| Formula | Space group | Case | Functional | Remark | Result | experiment |
|---|---|---|---|---|---|---|
| Ca3Bi2Cl12 | P312 | Na replacing Ca | r²SCAN+rVV10, against HSE06's band edges | - | donor level below the CBM 4.84 eV; EA − EV 0.87 eV; deepest defect transition level, from the nearer of the VBM and CBM 0.87 eV | - |
| K2EuPt2 | P-3m1 | - | DFT-PBE | - | site magnetic moment (max.) 6.61 μB; saturation magnetic polarisation Js 0.00 T; absolute spin polarisation at the Fermi level 0.0 %; energy change from FM to the most stable non-FM ordering 0.0 meV per magnetic atom | - |
| BiMn2O6 | C2/m | - | r²SCAN+U | - | atomic volume 12 Å3/atom | - |
| TiO2 | Pmmn | - | rev-vdW-DF2 | - | enthalpy of formation -3.2 eV/atom | TiO2 (phase not stated): formation enthalpy -939.7 kJ/mol (298.15 K) |
| IrPtSi | Pnma | (0 0 1) slab | DFT-r2SCAN | - | surface energy 1.8 J m⁻² | - |
| KNaZnO2 | C2/c | - | DFT-r2SCAN | - | enthalpy of formation -1.5 eV/atom | - |
| NiAs-type ScTe | P63/mmc | (20-21) slab | r²SCAN+rVV10 | - | surface energy 0.9 J m⁻² | - |
| Si: the Si(001) surface with 1 O, 1 Si and 1 H added, structure ef5089 | - | - | Our DFT code (PBEsol) | - | energy relative to the starting structure -1.31 eV | - |
| Lu2Pt | Pnma | - | DFT-r2SCAN | - | atomic volume 23 Å3/atom | - |
| Heusler LuNi2Sn | - | - | DFT-r2SCAN | - | atomic volume 16 Å3/atom | volume 15.97 Å³/atom (diffraction) |
| RaIr2 | P6/mmm | - | DFT-PBE | - | magnetic moment per atom 0.0 Bohr magnetons per atom | - |
| Pd2CuAg5 | P4/mmm | (1 1 2) slab | DFT-r2SCAN | on (112), with the saddle 0.04 eV below the gas | r2SCAN E_act for surface dissociation of H2 (gas-phase initial state) 0.00 eV | - |
| PbIF | P4/nmm | - | r²SCAN+rVV10 | - | D_calc 7.43 g/cm^3; energy above the convex hull of competing phases -18 meV/atom; energy of cohesion 3.50 eV/atom | - |
| BiInF8 | P6222 | - | r²SCAN+rVV10 | - | magnetic moment per atom 0.0 Bohr magnetons per atom | - |
| NbO2Br | Ama2 | - | DFT-r2SCAN | - | magnetic moment per atom 0.0 Bohr magnetons per atom | - |
| Zn2(BO3)(OH) | P21 | - | r²SCAN+rVV10 | - | magnetic moment per atom 0.0 Bohr magnetons per atom | - |
| layered alpha-LiAlO2 | - | - | r²SCAN+rVV10 | - | enthalpy of formation -3.0 eV/atom | LiAlO2 (phase not stated): formation enthalpy -1188.7 kJ/mol (298 K) |
| 20 nm of Si with 1×10²¹ cm⁻³ As on 1×10¹⁸ cm⁻³ In, after 0.062 s at 1150 °C with 3 times the interstitials | - | - | VASP (LDA) | - | dopant drive-in 4.00 nm; sheet resistance 295 Ω/sq; junction abruptness 0.536 nm/decade; active dopant conc. (surface) 19.7 10¹⁹ cm⁻³ | - |
| Pr4MgNi | F-43m | - | DFT-r2SCAN | - | enthalpy of formation -0.2 eV/atom | - |
| CrIr3 | Pm-3m | - | DFT-PBE | - | enthalpy of formation -0.2 eV/atom | - |
| YIr2Si2 | P4/nmm | compare: structure | RPBE against the same structure | - | E − E_ref (RPBE, ref: lower-energy structure in the trial report) 20 meV/atom | - |
| Tm2BC2 | I4/mmm | (1 1 0) slab | RPBE | - | Ead of N using RPBE 0.37 eV | - |
| TlSrBr3 | Cmcm | - | DFT-HSE06 | - | computed lowest direct bandgap 4.69 eV | - |
| Li2Y2Cu2P3 | P-3m1 | - | DFT-r2SCAN | - | D_calc 4.60 g/cm^3; energy above the convex hull of competing phases 15 meV/atom; energy of cohesion 4.37 eV/atom; D(EF) 0.18 per eV per atom | - |
| Ba2MnO3 | C2/c | - | r²SCAN+U | - | atomic volume 18 Å3/atom | Ba2MnO3 (Cc): volume 17.88 Å³/atom (diffraction) |
| 10^18.5 cm⁻³ Be-doped GaAs from growth at 600 °C and anion share 0.5 | - | - | Our DFT code (r²SCAN) | an upper limit | log10(compensating charge concentration [cm^-3]) 12 | - |
| BaPbTi2O6 | Amm2 | - | DFT-HSE06 | - | computed lowest direct bandgap 3.00 eV | - |
| Cs2LiScBr6 | P63mc | - | r²SCAN with spin-orbit coupling, ΔSCF scaled to measurement | - | A-band excitation energy of Bi(III) 3.30 eV | - |
| Y2MgCu2 | P4/mbm | - | DFT-r2SCAN | - | atomic volume 22 Å3/atom | volume 21.76 Å³/atom (diffraction) |
| zinc-doped GaAs with a dopant concentration of 10^17.6 cm⁻³, annealed at 500 °C after growth at 1000 °C, an anion share of 0.3 and a hydrogen partial pressure of 10^−2 bar | - | - | Our DFT code (r²SCAN) | - | log₁₀ of the hole density in cm⁻³ 17.56; acceptor level above the valence band maximum 0.0222 eV; supersaturation Δμ -1.38 eV | - |
| K2HfCl6 | Fm-3m | - | r²SCAN+rVV10 | - | hole self-trapping energy 0.96 eV; single-particle level of the hole polaron measured from the VBM 2.83 eV | - |
| arsenic-doped WSe2 with a dopant concentration of 10^17.1 cm⁻³, annealed at 425 °C after growth at 600 °C, an anion share of 0 and a hydrogen partial pressure of 10^−3.5 bar | - | - | VASP (PBEsol with hybrid band edges) | - | log₁₀ of the hole density in cm⁻³ 16.44; acceptor level above the valence band maximum 0.189 eV; log₁₀ solid solubility (cm⁻³) 18.29; supersaturation Δμ -0.368 eV | - |